DFT results

BaMg₂Sb₂ (P3̄m1) by rev-vdW-DF2 -> volume 32 Å³/atom; vs experimental value: volume = 31.92 Å³/atom (diffraction)
TaCr₂C₂ (Cmcm) by DFT (r2SCAN) -> density 9.40 g/cm³, cohesive energy 6.11 eV/atom, states at Fermi level 0.614 per eV per atom
KNaV₂Cl₆ (P312) by r²SCAN+U -> volume 25 Å³/atom
CsFeScTe₃ (Cmcm) by r²SCAN+rVV10 -> formation energy -1.0 eV/atom
RbWF7 (R3m) by hybrid DFT (HSE06) -> formation energy -2.8 eV/atom
RbNaMg₂H₆ (P4/mmm) by r²SCANh -> net magnetic moment 0.0 μB/atom
Li₃ScO₃ (Pm3̄m) by hybrid DFT (HSE06) -> theoretical least direct gap 3.50 eV
LaCdSn (P6₃/mmc) by DFT (PBE) -> density 7.27 g/cm³, energy above competing phases 49 meV/atom, cohesive energy 3.29 eV/atom, states at Fermi level 0.74 per eV per atom
NaPt₃Tl₂ (P6₃/mmc) by r²SCAN+rVV10 -> formation energy -0.2 eV/atom
Pa2V (P6/mmm) by DFT (r2SCAN) -> volume 20 Å³/atom
CdInAlSe₄ (I4̄) by an optimally tuned hybrid (PBE-based) -> tuned share of exact exchange at short range 33.1 %, spread of the Wannier function that it's tuned on 2.77 Å²
Cs3Cr3Hg4Sb5 (Amm2) by DFT (r2SCAN) -> net magnetic moment 0.0 μB/atom